First-principles data

Q: What does r²SCAN give for Sr2NdSmMn4O12 (space group Cm) (remark: 4f moments left out)?
A: The maximum magnetic moment on an individual atom is 2.97 Bohr magnetons, the μ_0M_s is 0.73 T, the absolute spin polarisation at the Fermi level is 100 % and the magnetic energy difference ΔE = E_other − EFM (lowest-energy other order) is 19 meV per magnetic atom.

Task: estimate the HSE result for orthorhombic Rb2Cu2Cl5 (space group Ima2) (remark: the magnetic order is undecided).
Answer: maximum magnetic moment on an individual atom 0.49 Bohr magnetons, μ_0M_s 0.02 T and magnetic energy difference ΔE = E_other − EFM (lowest-energy other order) 17 meV per magnetic atom

Q: What does r2SCAN+U give for K2MnO3 (space group Cmcm)?
A: The maximum magnetic moment on an individual atom is 2.40 Bohr magnetons, the μ_0M_s is 0.00 T and the magnetic energy difference ΔE = E_other − EFM (lowest-energy other order) is -11 meV per magnetic atom.

Task: estimate the r2SCAN+U+rVV10 result for NiWO4 (space group P2/c).
Answer: maximum magnetic moment on an individual atom 1.70 Bohr magnetons, μ_0M_s 0.00 T and magnetic energy difference ΔE = E_other − EFM (lowest-energy other order) -8 meV per magnetic atom
As measured, NiWO4 (P2/c) has an ordered moment of 2.25 μB (single crystal, for Ni, single-crystal neutron diffraction).